{"compound": "TiVO4", "space_group": "Pmc21", "system": "neutral O vacancy (next to 2 Ti and 1 V), 24-atom cell", "method": "r²SCAN+D3(BJ)", "total magnetic moment per cell [μ_B]": 4, "maximum site-projected spin moment [μ_B]": 1.216}
{"compound": "HfTiMnRh intermetallic", "space_group": "#99", "method": "HISS", "calculated band gap [eV]": 0.0}
{"compound": "TiRh₅ intermetallic", "space_group": "#65", "system": "(100) surface, slab thickness = 7.6 Å", "method": "r²SCAN+D3(BJ)", "electronic DOS in a window of about ±0.2 eV centered on the Fermi energy [states/eV per atom]": 1.244}
{"compound": "LiCu2TaSe3S", "space_group": "Cm", "method": "DFT (PBEsol)", "density ρ [g cm⁻³]": 5.115, "mean nearest-neighbour distance [angstrom]": 2.367, "unit cell dimension a [angstrom]": 7.932, "cell parameter along the b axis [angstrom]": 7.791, "length of lattice vector c [angstrom]": 6.140, "interaxial angle β in the conventional cell [°]": 92.00}
{"compound": "Ca₂ZrSnS₆ (calcium zirconium tin sulfide)", "space_group": "#14", "method": "PBE0@PBE", "calculated min. direct gap [eV]": 2.270}
{"compound": "NaLiCuF6", "space_group": "P312", "method": "DFT (PBEsol)", "volume [Å³/atom]": 12}
{"compound": "YbMn₂Ge₂ (ytterbium manganese germanide)", "space_group": "#139", "system": "(100) surface, slab thickness = 7.8 Å", "method": "HISS", "remark": "doubtful: it includes the strain energy of another functional's geometry", "surface energy [J/m^2]": 1.3}
{"compound": "LaYZn₂In₂ intermetallic", "space_group": "#164", "system": "(112̄0) surface, slab thickness = 7.0 Å", "method": "r²SCAN+rVV10+SOC", "remark": "doubtful: it includes the strain energy of another functional's geometry", "surface energy [J/m^2]": 1.4}
{"compound": "CaY₃ intermetallic", "space_group": "#194", "system": "Hf atom occupying a Ca lattice site, 1 out of 6", "method": "rMS-RPBEl", "electronic DOS in a window of about ±0.4 eV centered on the Fermi energy [states/eV per atom]": 1.686}
{"compound": "RhPd₅ intermetallic", "space_group": "#65", "system": "(010) surface, slab thickness = 11.6 Å", "method": "r2SCAN meta-GGA", "surface energy [J/m^2]": 1.7}
{"compound": "CuSrAsF", "space_group": "#129", "method": "DFT (PBEsol)", "electronic DOS in a window of about ±0.2 eV centered on the Fermi energy [states/eV per atom]": 0.374}
{"compound": "Sr3VSi2O8", "space_group": "P-3m1", "method": "HSE06 hybrid DFT", "calculated widest band gap in the vicinity of the Fermi level [eV]": 3.377, "calculated electronic gap between occupied and empty levels [eV]": 3.377, "maximum site-projected spin moment [μ_B]": 2.379}
{"compound": "wolframite-type TaGaO₄", "system": "Cr atom occupying a Ta lattice site, 1 out of 8", "experimental value": "undoped TaGaO4 (P2/c): band gap = 4.61 eV (powder, diffuse reflectance)", "method": "r²SCAN50", "calculated widest band gap in the vicinity of the Fermi level [eV]": 5.900, "calculated electronic gap between occupied and empty levels [eV]": 5.900, "total magnetic moment per cell [μ_B]": 1, "maximum site-projected spin moment [μ_B]": 1.066}
{"compound": "AgInSn2", "space_group": "P4/mmm", "method": "AM05", "electronic DOS in a window of about ±0.4 eV centered on the Fermi energy [states/eV per atom]": 0.399}
{"compound": "CuNi₅Te₈ (copper nickel telluride)", "space_group": "#119", "system": "neutral Ni-site vacancy (4-fold site), relative to the pure elements, supercell of 28 atoms", "method": "SevenNet-0 (machine-learned potential)", "defect formation energy [eV]": 0.0}
{"compound": "NiAs-type CuSn", "space_group": "#194", "system": "Si atom occupying a Sn lattice site, 1 out of 16", "method": "DFT (PBEsol)", "energy of substitution [eV]": 0.5}